At the derived from AMSET without the carriers' screening of phonons (r2SCAN's bands fitted to HSE06's, with spin-orbit coupling), and from the phonons' Boltzmann equation (r2SCAN+rVV10) level, GeAsSe [Pnna] shows a peak figure of merit with holes at 600 K for the lattice scaled from 300 K of 0.259. As measured, Co2MnSn (Fm-3m) has an ordered moment of 4 μB (L2_1, for Mn). As measured, Co2MnSn (Fm-3m) has a saturation magnetisation of 0.993 T (298 K, effective magnetisation, includes small anisotropy contribution; 100 nm film, ferromagnetic resonance). At the r2SCAN+rVV10 level, cubic Co2MnSn intermetallic [Fm-3m] shows a largest atomic moment of 3.38 μB, a magnetisation of 1.16 T, a size of the spin polarisation at Fermi level of 34 % and a lead of parallel spins over the best other order of 108 meV per magnetic atom. According to MPB, on r2SCAN with the gap of HSE06, cubic Zn8TeSe7 [F-43m] has a least pitch of two waveguides at 1550 nm of 1600 nm. At the Boltzmann equation in the hybrid HSE06 level, monoclinic SrMo2O2(P2O7)2 [P21/c] shows a share of the lattice thermal conductivity that is tunnelling between modes at 300 K by the Boltzmann equation in HSE06 of 19.78 % and a mean width of the phonons, as a share of their frequency, at 300 K by the Boltzmann equation in HSE06 of 1.98 %. According to Boltzmann equation in r2SCAN, tetragonal Cu2BeGeTe4 [I-42m] (temperature: 300) (remark: without scattering by electrons) has a mean lattice thermal conductivity at 300 K by the Boltzmann equation in r2SCAN of 13.60 W/(m K), a lattice thermal conductivity in r2SCAN at 300 K in the worst direction of 12.11 W/(m K) and a ratio of the lattice thermal conductivity in r2SCAN at 300 K in the best direction to that in the worst of 1.18. When Ni3Sn4 (C2/m) is measured, the formation enthalpy is -168 kJ/mol, or -0.249 eV per atom. According to r²SCAN, monoclinic Ni3Sn4 intermetallic [C2/m] has an energy of formation of -0.17 eV per atom. At the HSE level, Sr2PbO4-type Cd2SnO4 shows a lattice thermal conductivity along a at 300 K by the Boltzmann equation in HSE06 of 5.14 W/(m K), a lattice thermal conductivity along b at 300 K by the Boltzmann equation in HSE06 of 4.18 W/(m K), a lattice thermal conductivity along c at 300 K by the Boltzmann equation in HSE06 of 8.07 W/(m K), a free path beyond which half of the heat is carried at 300 K by the Boltzmann equation in HSE06 of 22.5 nm, a mean lattice thermal conductivity with one isotope of each element at 300 K by the Boltzmann equation in HSE06 of 5.85 W/(m K) and a share of the heat-carrying phonons' scattering that is by four-phonon collisions at 300 K by the Boltzmann equation in HSE06 of 7.1 %. According to the bands' velocities (r2SCAN, with PBEsol's spin-orbit correction), TaGa2 [Pnma] has a plasma energy in r2SCAN of 2.92 eV. According to Boltzmann equation in r2SCAN+rVV10, with Hg's mass set to 24.3, MgHgSn2P4 [I-4] (temperature: 300, mass of: Hg, mass: 24.3) has a mean lattice thermal conductivity at 300 K by the Boltzmann equation in r2SCAN, with one element's mass changed of 11.17 W/(m K), a lattice thermal conductivity in its best direction at 300 K by the Boltzmann equation in r2SCAN, with one element's mass changed of 11.33 W/(m K), a lattice thermal conductivity in its worst direction at 300 K by the Boltzmann equation in r2SCAN, with one element's mass changed of 11.10 W/(m K), a ratio of the best direction's lattice thermal conductivity to the worst's at 300 K by the Boltzmann equation in r2SCAN, with one element's mass changed of 1.02, a mean lattice thermal conductivity with one isotope of each element at 300 K by the Boltzmann equation in r2SCAN, with one element's mass changed of 11.55 W/(m K) and a mean width of the phonons, as a share of their frequency, at 300 K by the Boltzmann equation in r2SCAN, with one element's mass changed of 1.51 %. At the r2SCAN+rVV10 level, stannite Ag2CdGeSe4 [I-42m] shows an energy of formation of -0.34 eV per atom. According to HSE, Ag3CuS2 [I41/a] (remark: with a line 92% as strong at 187 cm⁻¹) has a strongest Raman line between 150 and 450 cm⁻¹ in HSE06 of 310 cm⁻¹. At the r2SCAN+U level, CuTaO3 [C2/m] shows a Debye mean of the sound speeds of 2.16 km/s, a highest sound speed in any direction of 6.45 km/s, a lowest sound speed in any direction of 1.42 km/s, an acoustic impedance of a polycrystal of 27.1 MRayl and a least lattice thermal conductivity at 300 K by Cahill's model of 0.73 W/(m K). According to r²SCAN, hexagonal Gd2CI [P63/mmc] has a density of 7.98 g/cm³, an energy above competing phases of -58 meV/atom, a cohesive energy of 5.13 eV/atom and a states at Fermi level of 0.26 per eV per atom. According to GGA-PBEsol, the (001) surface of SrCeO3 [Pnma] has a surface energy of 0.91 J/m². According to r²SCAN, a (011)-oriented surface of orthorhombic barium yttrium magnesium oxide BaY2MgO5 [Pnma] has a surface energy of 1.27 J/m². According to r²SCAN, zinc-blende ZnS [F-43m] has a lattice thermal conductivity in its best direction at 300 K by the Boltzmann equation in r2SCAN of 36.06 W/(m K). According to Meep, on r2SCAN, rhombohedral GeSb3Se6 [R3] has a wire-grid extinction ratio at 248 nm of 22.3 dB and a wire-grid transmittance at 248 nm of 47 %. According to BSE on r2SCAN, Ag2HgSI2 [Cmc21] has a linear dichroism of the S K edge of 0.70 Mb and a depth of the S K edge's first peak under the conduction band by the Bethe-Salpeter equation of 0.8 eV. At the r²SCAN level, orthorhombic GeO [P212121] shows a lattice thermal conductivity along a at 300 K by the Boltzmann equation in r2SCAN of 2.73 W/(m K), a lattice thermal conductivity along b at 300 K by the Boltzmann equation in r2SCAN of 2.59 W/(m K), a lattice thermal conductivity along c at 300 K by the Boltzmann equation in r2SCAN of 2.60 W/(m K), a free path beyond which half of the heat is carried at 300 K by the Boltzmann equation in r2SCAN of 18.3 nm, a mean lattice thermal conductivity with one isotope of each element at 300 K by the Boltzmann equation in r2SCAN of 2.68 W/(m K) and a share of the heat-carrying phonons' scattering that is by four-phonon collisions at 300 K by the Boltzmann equation in r2SCAN of 5.9 %. According to r²SCAN, a (113)-oriented surface of orthorhombic yttrium germanide Y2Ge5 [Pmmn] has a work function of 3.97 eV. According to r²SCAN, hexagonal yttrium palladium antimonide Y2PdSb2 [P63mc] has a volume of 25.6 Å³ per atom. At the r²SCAN level, hexagonal CaAg2Zn3 intermetallic [P6/mmm] shows a shear modulus of 32 GPa and a Young's modulus of 83 GPa. As measured, Al2Si2O7 (metakaolinite) has a density of 2.6 g/cm³ (298 K). At the HSE level, Al2Si2O7 [C2/c] shows a calculated least direct gap of 7.17 eV, a density of 3.18 g/cm³ and an energy above competing phases of 19 meV/atom. According to r2SCAN+U, Cu2Mg(PO4)2 [P-1] has a volume of 10.8 Å³ per atom. At the r²SCAN level, the (10-1) surface of Sc3TaN4 [P2/c] shows a work function of 2.25 eV. According to Meep, on r2SCAN+rVV10, rhombohedral strontium copper arsenide SrCu4As2 [R-3m] has a wire-grid extinction ratio at 248 nm of 28.2 dB and a wire-grid transmittance at 248 nm of 44 %. According to r²SCAN, Na12Hg [Im-3] has an energy of formation of -0.03 eV per atom. At the phonons alone in r2SCAN, at 300 K level, tetragonal dysprosium nickel phosphide DyNi4P2 [P42/mnm] shows a mean free path of electrons at 300 K in r2SCAN, with any correction for spin-orbit coupling of 3.7 nm and a phonon-limited resistivity at 300 K of 49.05 μΩ cm. According to r²SCAN, tetragonal lanthanum cobalt silicide LaCoSi3 [I4mm] has a density of 5.60 g/cm³, an energy above competing phases of -5 meV/atom, a cohesive energy of 5.15 eV/atom and a states at Fermi level of 0.37 per eV per atom. According to r2SCAN+rVV10, spinel MgIn2O4 [Fd-3m] has a net moment of 0.00 μB per atom. According to r2SCAN+rVV10, from the Fermi surface, orthorhombic ZrBi2 intermetallic [Pnnm] has a mean plasma frequency of 1.53 eV. According to r²SCAN, a (01-1)-oriented surface of triclinic lithium niobium oxide LiNb2O5 [P1] (remark: may be polar) has a surface energy of 0.96 J/m².